Computed values

Within vdW-DF-cx, LaPt₅ in #191 is found to have a D(E) averaged from about 0.4 eV below to about 0.4 eV above EF of 0.685 states/eV per atom.
A free-standing 2D crystal of SnPtS₄ was studied in PBEsol, where its a-axis length equals 3.593 Å, its cell length b equals 6.205 Å, its mean nearest-neighbour distance equals 2.413 Å, its distance between the outermost atomic planes equals 2.799 Å and its average nearest-neighbor distance around S (CN = 3) equals 2.473 Å.
a (11-20)-oriented GaAl₂P₃ surface in #156 (d_slab = 7.7 Å) was studied in PBE, where its VBM depth below vacuum equals 5.7 eV.
Within PBE, Ga substituting for Ge in SiGeO4 in Cmmm (1 in 4) is found to have a calculated widest band gap in the vicinity of the Fermi level of 2.862 eV and a calculated ε(lowest unoccupied) − ε(highest occupied) of 0.000 eV.
Within PBE, a (111)-oriented L12 PtNi₃ surface (d_slab = 6.2 Å) is found to have a total magnetic moment per atom of 0.6 μ_B/atom.
Within SevenNet-l3i5+D3(BJ) (machine-learned potential), YInH₆O₆ in #174 is found to have a compression modulus of 60 GPa.
Within PBEsol, SrSi2 in P4332 is found to have an a-axis length of 6.489 Å. Experimentally, it has a = 6.54 Å (SrSi2 type).
Within PBEsol, a neutral vacant Mo site in a sheet of MoTe₂ (cell size N_atoms = 36) is found to have a calculated widest band gap in the vicinity of the Fermi level of 0.458 eV and a calculated ε(lowest unoccupied) − ε(highest occupied) of 0.000 eV.
K₂MnS₂ in #72 was studied in RPBE, where its maximum spin magnetic moment on a single atom equals 4.027 μB. In the lab, K2MnS2 (Ibam) shows an ordered moment of 2.279 μB (orthorhombic K2MnS2 type, single crystal, for Mn, 4 K, single-crystal neutron diffraction).
Within r2SCAN, Ti incorporated on the Hf sublattice in HfMoCN in #156 (sublattice concentration 1/9) is found to have an a-axis length of 2.981 Å, a lattice constant c of 5.741 Å, a ⟨dNN⟩ (dopant site, 6-fold coordination) of 2.280 Å and a relative change in volume per atom of -0.992 %.
YAl₂InN₄ in #47 was studied in r2SCAN (remark: doubtful), where its orientationally averaged effective hole mass (harmonic average) equals 0.580 m₀.
Within HSE06, half-Heusler TaFeSb in F-43m is found to have a calculated Eg (direct) of 2.427 eV.
LiGeNbO5 in Pnma was studied in PBE, where its a-axis length equals 7.860 Å, its cell length b equals 6.770 Å, its lattice constant c equals 7.606 Å, its ρ equals 4.143 g cm⁻³, its mean nearest-neighbour distance equals 1.811 Å and its average nearest-neighbor distance around Nb (CN = 5) equals 1.959 Å. Measurements on LiGeNbO5 (Pnma) find a = 7.75, b = 6.713, c = 7.522 Å (on the paper's own axes).
Within PBEsol, KAgO₂ in #14 is found to have a compression modulus of 63 GPa.
A free-standing 2D crystal of CdI2-type HfS₂ (1 monolayer) was studied in HSE06, where its VBM depth below vacuum equals 6.9 eV.
Neutral H in an interstitial position in ordered Hf₀.₂₅Zr₀.₂₅Ti₀.₅O₂ in #3 (cell size N_atoms = 36) was studied in PBE, where its maximum host-atom displacement equals 0.432 Å.
Within SevenNet-l3i5 (machine-learned potential), Ta3NbN4Br4 in P3m1 (remark: doubtful: it includes the strain energy of another functional's geometry) is found to have an E_f of -0.5 eV per atom.
Within SCAN, C54 TiSi₂ in #70 is found to have a D(E) averaged from about 0.2 eV below to about 0.2 eV above EF of 0.345 states/eV per atom.
Within PBE, the (001) surface of alpha-PbO2-type GeO2 in Pbcn (9.6 Å film) is found to have an E_vac − E_CBM of 5.4 eV.
a (11-20)-oriented BaCuP surface in #194 (d_slab = 4.2 Å) was studied in PBE, where its γ_surf equals 0.6 J/m^2.
Within LDA, a (11-20)-oriented ordered Ga₀.₅Al₀.₅BN₂ surface in #156 (d_slab = 5.8 Å) is found to have an E_vac − E_CBM of 3.3 eV.
Within RPBE, Ta₄WC₅ in #71 is found to have a D(E) averaged from about 0.4 eV below to about 0.4 eV above EF of 0.354 states/eV per atom.
Within RPBE, a (11-20)-oriented CoAg surface in #187 (d_slab = 8.1 Å) is found to have a total magnetic moment per atom of 0.9 μ_B/atom.
a (010)-oriented WSiGe surface in #65 (d_slab = 4.0 Å) was studied in r2SCAN, where its work function φ equals 4.5 eV.
Within r²SCAN+D3(BJ), a free-standing 2D crystal of Tl₂O in #166 (1 monolayer) is found to have a calculated Eg (direct) of 1.228 eV.
Cs2RbSn3Br9 in P-3m1 was studied in PBE (remark: doubtful: the cell and its end members may not have kept one structure), where its E_mix (ref. CsSnBr₃ and RbSnBr₃, both Pm-3m) equals -0.002 meV/atom.
Within LDA, GaBAsN in #8 (remark: doubtful: it includes the strain energy of another functional's geometry) is found to have an E_f of -0.3 eV per atom.
A neutral Te antisite on the Se site (site 1 of 2) in ordered In₀.₇₅Ga₀.₂₅Te₀.₅Se₀.₅ in #156 (cell size N_atoms = 32) was studied in HSE06@PBE, where its calculated widest band gap in the vicinity of the Fermi level equals 0.703 eV and its calculated ε(lowest unoccupied) − ε(highest occupied) equals 0.703 eV.
A neutral vacant N site (next to 6 Ti) in ordered Zr₀.₂Ti₀.₈N in #12 (30-atom simulation cell, with respect to the elemental phases) was studied in r2SCAN, where its ΔEf equals 3.2 eV.
Within PBEsol, a neutral vacant W site (site 2 of 2) in W₂MoCrN₄ in #8 (cell size N_atoms = 24) is found to have a mean outward displacement of first-shell atoms from the defect site of 0.072 Å and a maximum host-atom displacement of 0.131 Å.
Within PBE0@PBE, a free-standing 2D crystal of ordered In₀.₅Ga₀.₅Se₀.₅Te₀.₅ is found to have a calculated band gap of 1.8 eV.
The (001) surface of LiGaO2 in P41212 (6.4 Å film) was studied in PBEsol, where its VBM depth below vacuum equals 6.4 eV.